Q: What does r2SCAN+rVV10 give for SnWSeTe3 in No. 156?
A: The computed band gap is 0.00 eV.

Task: estimate the TPSS result for Ag2TaNbO6 in No. 146 (+3.6% biaxial strain in (0001), no Poisson relaxation).
Answer: reciprocal of the direction-averaged inverse hole effective mass 2.189 m_e

Task: estimate the revPBE result for elemental silicon in No. 206.
Answer: atomic volume 18.9 A^3/atom
Experiment gives Si (Ia-3) a volume of 18.26 Å³/atom (diffraction).

Task: estimate the Stillinger-Weber (force field) result for ordered Zn0.25Cd0.75S in No. 8 (uniaxial strain ε = +2% along [001]).
Answer: atomic volume 23.8 A^3/atom

Q: What does r2SCAN give for ordered CdSe0.5Te0.5 in No. 160?
A: The arithmetic mean of the Voigt and Reuss shear moduli is 14.54 GPa, the Hill Young's modulus E_H is 39.38 GPa, the C11 is 68.68 GPa, the C12 is 34.63 GPa and the C13 is 31.06 GPa.

Task: estimate the PET-MAD-S 1.6 (machine-learned potential) result for ordered Si3.5Ge1.5C2 in No. 160.
Answer: frequency of the lowest Γ-point optical mode (negative values denote imaginary frequencies) 62.84 cm^-1

Q: What does PET-OMat-S+D3(BJ) (machine-learned potential) give for NbCl2Br2 in Cm?
A: The frequency of the lowest Γ-point optical mode (negative values denote imaginary frequencies) is 39.10 cm^-1.

Task: estimate the revPBE result for a 2D slab of ordered AlSe0.5S0.5 (isotropic in-plane strain of +1%) (remark: doubtful).
Answer: electron affinity (EA) 3.90 eV